Computed values

## ThCr2Si2-type Ir2GdSi2, (001) plane strained biaxially by -1%
GGA-PBEsol results
strain along the (001) plane normal: 0.690 %

## HgPd5 (space group Cmmm)
DFT-LDA results
V/N: 15.0 Å3/atom

## BeMgCsCl5 (space group P1)
HSE results
cell length b: 6.083 Å
c-axis length: 7.997 Å
theoretical density: 2.311 g/cm3
average nearest-neighbor distance: 2.282 Å

## mercuric telluride (space group P3_221), (11-20) plane strained biaxially by +1%
PET-OMAD-S (machine-learned potential) results
remark: without LO-TO splitting
maximum zone-center phonon frequency (no LO-TO splitting): 167 cm⁻¹
lab value: HgTe (zinc blende, F-43m): highest zone-centre phonon = 116 cm⁻¹ (film, 1.5 K, resonant Raman scattering)

## HfSrF6 (space group R-3m)
PET-MAD-S 1.6+D3(BJ) (machine-learned potential) results
heat of formation: -4.14 eV per atom

## RbNbSe3 (space group Cmc21), +2% biaxial strain in the (001) plane, other dimensions held
GGA-PBEsol results
strain-induced change in total energy: 2.762 meV/atom
mean in-plane normal stress in the tension-positive convention: 0.743 GPa

## Sn2HfGeO8 (space group Immm)
DFT-LDA results
calculated minimum direct band gap: 1.425 eV

## cobalt disilicide (space group I4/mcm)
SevenNet-0 (machine-learned potential) results
V/N: 12.3 Å3/atom
lab value: CoSi2 (Fm-3m): volume = 12.87 Å³/atom (diffraction)

## Ru2WTi (space group Cmcm)
HISS results
V/N: 14.3 Å3/atom

## Pt4Ru (space group R-3m)
r²SCAN results
heat of formation: 0.00 eV per atom

## BaCaCdSe3 (space group Cmcm)
GGA-PBEsol results
heat of formation: -1.54 eV per atom

## calcium zirconium oxide (space group R3c)
PET-OMAD-S (machine-learned potential) results
C44: 73.96 GPa
Poisson's ratio (Hill): 0.289
isotropic aggregate VP: 7.277 km s⁻¹
polycrystalline transverse sound velocity: 3.961 km s⁻¹
Debye temperature from elastic constants: 558.9 K